Simulation summary

With r2SCAN-L, we obtain for Sc3Pb2 (R-3m) a density of states within about 0.2 eV of the Fermi level of 1.263 states/eV per atom. Calculations on TiNbAu (P4/nmm) with rev-vdW-DF2 yield a density of states within about 0.2 eV of the Fermi level of 0.935 states/eV per atom. Calculations on AuCMnSc2 (#123) (P = 2 GPa) with optPBE-vdW (remark: not the ground state) yield a density of states within about 0.2 eV of the Fermi level of 0.856 states/eV per atom, a spin polarisation near the Fermi level of -50.76 % and a largest spin moment on one atom of 1.939 μB. With HSE, we obtain for NbP2Ti (#164) (lattice fixed to that of TiWP2) a density of states within about 0.2 eV of the Fermi level of 0.458 states/eV per atom and a mean Fermi velocity of 4.492 10⁵ m/s. Calculations on Mo5Pt2Ta (#115) with GGA-PBEsol yield a density of states within about 0.2 eV of the Fermi level of 1.101 states/eV per atom, a shear modulus (Hill average) of 97.97 GPa, a Young's modulus (Hill average) of 262.6 GPa, an elastic constant C11 of 519.1 GPa, an elastic constant C12 of 167.3 GPa and an elastic constant C13 of 158.3 GPa. Calculations on AlPt3 (#221) (under biaxial strain of -3.6% in the (001) plane) with r²SCAN yield a density of states within about 0.2 eV of the Fermi level of 0.628 states/eV per atom, a mean Fermi velocity of 4.061 10⁵ m/s, an energy relative to the unstrained cell of 49.47 meV/atom and a mean in-plane stress, positive in tension of -15.89 GPa. With r2SCAN+SOC, we obtain for As3SSc4 (#65) (under biaxial strain of +1% in the (001) plane) a density of states within about 0.2 eV of the Fermi level of 0.236 states/eV per atom, an energy relative to the unstrained cell of 2.449 meV/atom and a mean in-plane stress, positive in tension of 1.926 GPa. With BEEF-vdW, we obtain for Au4PdSn (#12) (ε_biax = +2.25% in the (010) plane, all other strains zero) a density of states within about 0.2 eV of the Fermi level of 0.373 states/eV per atom. Calculations on Sc3C2 (P-3m1) (at 5 GPa) with MS1 yield a density of states within about 0.2 eV of the Fermi level of 0.667 states/eV per atom. With optB88-vdW, we obtain for zeta′-Au5Sn a density of states within about 0.2 eV of the Fermi level of 0.285 states/eV per atom. Calculations on AlCrNiTi (#216) ([001] axis strained uniaxially by +2.4%) with AM05+SOC yield a density of states within about 0.2 eV of the Fermi level of 1.820 states/eV per atom, a largest spin moment on one atom of 1.756 μB and a largest orbital moment on one atom, in size of 0.018 μB. With OFR2, we obtain for Ir7Ti (#225) (under biaxial strain of +2% in the (001) plane) a density of states within about 0.2 eV of the Fermi level of 0.646 states/eV per atom, an energy relative to the unstrained cell of 20.05 meV/atom and a mean in-plane stress, positive in tension of 11.19 GPa. Calculations on GdRu2 (#227) (lattice fixed to that of GdFe2) with PBEsol+U yield a density of states within about 0.2 eV of the Fermi level of 0.995 states/eV per atom and a largest spin moment on one atom of 6.903 μB. With r2SCAN+rVV10, we obtain for CaFe2Al3 (P4/mmm) (on the lattice of CaRu2Al3) a density of states within about 0.2 eV of the Fermi level of 0.520 states/eV per atom, a spin polarisation near the Fermi level of -32.04 % and a largest spin moment on one atom of 2.386 μB. With GGA-PBEsol, we obtain for Nb ([001] axis strained uniaxially by -1.5%) a density of states within about 0.2 eV of the Fermi level of 1.505 states/eV per atom, a mean Fermi velocity of 5.654 10⁵ m/s, a Drude plasma energy (mean over directions) of 9.454 eV, a Drude plasma energy (in the basal plane) of 9.389 eV, a Drude plasma energy (along c) of 9.581 eV and a resistivity times mean free path, ρλ (mean over directions) of 3.818 10⁻¹⁶ Ω m². In the lab, unstrained Nb (Im-3m) shows a plasma energy of 7.21 eV (from infrared Drude fit, optical), a plasma energy of 7.91 eV (from infrared Drude fit, optical) and a product of resistivity and mean free path of 3.72 10⁻¹⁶ Ω m² (the material constant of Mayadas et al.). With rev-vdW-DF2, we obtain for CuMgO2 (#67) ([010] axis strained uniaxially by +1.5%) a density of states within about 0.2 eV of the Fermi level of 0.254 states/eV per atom. Calculations on full-Heusler Co2GaMn (under biaxial strain of -2% in the (111) plane) with WC yield a density of states within about 0.2 eV of the Fermi level of 0.539 states/eV per atom, a mean Fermi velocity of 1.924 10⁵ m/s, a spin polarisation near the Fermi level of 78.43 % and a largest spin moment on one atom of 2.573 μB. As measured, unstrained Co2GaMn (L21, Fm-3m) has an ordered moment of 3 μB (for Mn). Calculations on Ni5Ta (#65) (under biaxial strain of -2.25% in the (001) plane) with mBEEF yield a density of states within about 0.2 eV of the Fermi level of 0.802 states/eV per atom. With OFR2, we obtain for AuC2Nb4S (#187) a density of states within about 0.2 eV of the Fermi level of 0.379 states/eV per atom. With OFR2, we obtain for AgBaSn (#187) (remark: doubtful) a density of states within about 0.2 eV of the Fermi level of 0.447 states/eV per atom. With vdW-DF-cx, we obtain for ordered MoSi0.5Ge0.5 (#47) a density of states within about 0.2 eV of the Fermi level of 0.822 states/eV per atom and a mean Fermi velocity of 5.163 10⁵ m/s. With WC, we obtain for LiPPd (#216) (lattice fixed to that of CuPdP) a density of states within about 0.2 eV of the Fermi level of 0.514 states/eV per atom and a mean Fermi velocity of 7.264 10⁵ m/s. Calculations on CoNb4 (#87) (lattice fixed to that of Nb4Rh) with DFT-LDA yield a density of states within about 0.2 eV of the Fermi level of 1.010 states/eV per atom. With r²SCAN, we obtain for body-centered cubic V ([111] axis strained uniaxially by -0.75%) (remark: doubtful: the average over energy may be far from the value at the Fermi level itself, and can even change the other way) a density of states within about 0.2 eV of the Fermi level of 1.685 states/eV per atom. With r²SCAN, we obtain for Ge7Pb (#156) a density of states within about 0.2 eV of the Fermi level of 0.119 states/eV per atom. With GGA-PBEsol, we obtain for IrTi2V2 (#139) a density of states within about 0.2 eV of the Fermi level of 0.988 states/eV per atom, a shear modulus (Hill average) of 77.85 GPa, a Young's modulus (Hill average) of 206.3 GPa, an elastic constant C11 of 309.1 GPa, an elastic constant C12 of 122.0 GPa and an elastic constant C13 of 149.6 GPa. With DFT-LDA, we obtain for AlMo3Nb2 (#65) a density of states within about 0.2 eV of the Fermi level of 0.811 states/eV per atom. With SCAN, we obtain for AgNiRu2 (#99) a density of states within about 0.2 eV of the Fermi level of 0.995 states/eV per atom and a mean Fermi velocity of 3.685 10⁵ m/s. With HSE, we obtain for Cu2GeTe3 (Imm2) (-2.25% uniaxial strain along [001], other dimensions held) a density of states within about 0.2 eV of the Fermi level of 0.064 states/eV per atom. Calculations on AlCuW (#69) with r²SCAN yield a density of states within about 0.2 eV of the Fermi level of 0.402 states/eV per atom, a Drude plasma energy (mean over directions) of 4.152 eV and a resistivity times mean free path, ρλ (mean over directions) of 14.64 10⁻¹⁶ Ω m². With HSE, we obtain for Mo3Nb2 (#166) a density of states within about 0.2 eV of the Fermi level of 0.434 states/eV per atom. Calculations on Au2HgGeTe4 (I-42m) with HISS yield a density of states within about 0.2 eV of the Fermi level of 0.015 states/eV per atom.